At the TPSS level, trigonal Bi2Zn (space group P-3m1) (applied [1-100]–[0001] shear of +5.4%) shows a ⟨vF⟩ of 7.316 10⁵ m/s.

At the DFT (r2SCAN) level, a sheet of TiSnTeS3 (remark: doubtful) shows a workfunction of 5.77 eV.

According to DFT (r2SCAN), orthorhombic Al5Hf6Zn (space group Cmmm) has a density of electronic states g(E) within roughly 0.4 eV on either side of the Fermi level of 0.683 states/eV per atom.

Measurements on Si3U (Pm-3m) find a volume of 16.36 Å³/atom (diffraction). According to hybrid DFT (HSE06), cubic Si3U (space group Pm-3m) has a volume per atom of 15.9 Å^3/atom.

At the SevenNet-l3i5 (machine-learned potential) level, orthorhombic Co3FeMnNi3 (space group Cmmm) shows a Voigt–Reuss–Hill shear modulus of 85.01 GPa, a VRH-averaged elastic modulus E of 221.5 GPa, a maximum phonon frequency at Γ (simulation cell) of 298.1 cm^-1, an energy relative to the C2/m ordering of -9.548 meV per atom, a ν_VRH of 0.303 and a longitudinal acoustic velocity (polycrystalline average) of 5.843 km s⁻¹.

At the DD-RSH-CAM+SOC level, monoclinic C2H4N2Te2 (space group P21/c) shows a theoretical smallest direct gap of 2.480 eV.

At the PBE+U level, cubic AgNi3O4 (space group Fm-3m) shows a heat of formation of -0.59 eV per atom.

According to hybrid DFT (HSE06), pyrochlore In2O7Si2 (+2% equibiaxial strain in (001), other strain components zero) has a theoretical smallest direct gap of 3.873 eV and a mean in-plane stress σ∥ (positive = tensile) of 11.66 GPa.

At the hybrid DFT (HSE06) level, orthorhombic GeSiY (space group Cmcm) shows a theoretical band gap of 0.00 eV.

According to DFT (r2SCAN), TiCuB (space group P-3m1) (-3% biaxial strain in the (0001) plane) has a theoretical band gap of 0.00 eV.

At the DFT (r2SCAN) level, FeCoNi3 (space group R3m) (at 16 GPa) shows a volume per atom of 10.1 Å^3/atom.

At the DFT-LDA level, monoclinic Hf2Se7TeZr2 (space group Pm) shows a theoretical band gap of 0.00 eV.

At the DFT (PBEsol) level, GaAl3P2Sb2 (space group Amm2) (-2% uniaxial strain along [001]) shows an electron band mass of 0.14 m_e.

At the PET-OMat-S (machine-learned potential) level, a sheet of AgGa2S5Sb (+2% in-plane biaxial strain) shows an energy relative to the unstrained structure of 4.273 meV per atom and a mean in-plane 2D stress (positive = tensile) of 2.384 N/m.

At the MEAM (force field) level, tetragonal MnNi4 (space group I4/m) shows a lowest ω_opt(Γ) (< 0 if imaginary) of 191.3 cm^-1.

At the WC level, Ti2FeCo (space group P4/mmm) (on the lattice of Ti2FeIr) shows a magnetic moment of 0.23 μ_B/atom.

According to DFT (r2SCAN), monoclinic AuCrPd3 (space group C2/c) (spin-restricted) (remark: doubtful: it includes the strain energy of another functional's geometry) has an E − E(FM start) of 1467 meV per Cr atom.

At the PBEsol+DMFT level, tetragonal Co4Mn3 (space group I4/mmm) shows a highest long-lived on-site d-electron moment in the paramagnetic (PM) phase of 3.350 μ_B and a highest instantaneous on-site magnetic moment of the d electrons of 3.556 μ_B.

According to DFT-LDA, GeC (space group P63/mmc) (-3.6% uniaxial strain along [0001], other dimensions held) has a theoretical band gap of 0.00 eV.

At the SevenNet-l3i5 (machine-learned potential) level, rhombohedral HgInSbSe (space group R3m) shows a bulk elastic modulus of 39 GPa.

At the MS0 level, rhombohedral OPZr3 (space group R-3) shows a density of electronic states g(E) within roughly 0.2 eV on either side of the Fermi level of 0.361 states/eV per atom.

At the DFT (PBEsol) level, cubic CaO2 (space group Fm-3m) shows a volume per atom of 13.4 Å^3/atom.

In the lab, Cl6K2Sn (Fm-3m) shows a = 10.003 Å (K2PtCl6 type) and a density of 2.71 g/cm³ (cubic). At the DFT (r2SCAN) level, vacancy-ordered double perovskite Cl6K2Sn (space group Fm-3m) shows a unit-cell parameter a of 9.998 Å, a ρ of 2.723 g/cm^3 and a mean distance to the closest neighbouring atom of 2.684 Å.

At the rVV10 level, orthorhombic C2Cl2FNS (space group P212121) (+3.6% equibiaxial strain in (001), other strain components zero) shows an energy relative to the unstrained structure of 3.247 meV per atom and a mean in-plane stress σ∥ (positive = tensile) of 0.635 GPa.